* CaIn2Sn [P4/mmm]: r²SCAN, for the best-conducting or the mean polarisation lowest plasmon energy (best-conducting or mean polarization) 12.22 eV
* AlCuBr4 [P-42c]: HSE06+D3 mean atomic volume 27.5 Å^3/atom [observed: volume = 29.04 Å³/atom (293 K, diffraction)]
* PbPdO2 [Imma]: HSE06 hybrid DFT calculated bandgap 0.95 eV
* alpha-TiNBr [Pmmn]: rev-vdW-DF2 E_form -1.49 eV atom⁻¹
* Ga4Cu2Mo [I4/mmm]: anisotropic Eliashberg theory in PBEsol critical temperature within the anisotropic Migdal–Eliashberg formalism 0.2 K
* Cu2BaAs2 [I4/mmm]: r²SCAN, from the optical spectrum free-carrier plasma energy 4.32 eV
* BaAuSi [P213]: r2SCAN meta-GGA E_form -0.70 eV atom⁻¹
* ZrRb2Se3 [Cmcm]: r2SCAN meta-GGA high-frequency relative permittivity 4.58